DFT results

r2SCAN meta-GGA run on TaVN2 [P321, trigonal] finished: volume per atom = 10.4 Å^3/atom
MS1 run on Cs2PdH6 [Fm-3m, cubic] finished: volume per atom = 20.7 Å^3/atom
DFT-LDA run on ordered Sn1.5Ge0.5O3 [R3, rhombohedral] finished: volume per atom = 15.5 Å^3/atom
TPSS run on Ta3NbTi2C6 [P3m1, trigonal] finished: volume per atom = 10.9 Å^3/atom
rev-vdW-DF2 run on GaS [R-3m], -1% uniaxial strain along [11-20] finished: volume per atom = 21.8 Å^3/atom; vs observed: unstrained GaS (P63/mmc): volume = 21.57 Å³/atom (diffraction)
r2SCAN meta-GGA run on Na3Ag3Sb2 [R-3m, rhombohedral], uniaxial strain ε = +1% along [0001] finished: volume per atom = 26.0 Å^3/atom
DFT (PBEsol) run on Cs2GeCl4Br2 [I4/mmm, tetragonal] finished: volume per atom = 31.0 Å^3/atom
r2SCAN meta-GGA run on Ba2LuSbO6 [Fm-3m, cubic] finished: volume per atom = 14.6 Å^3/atom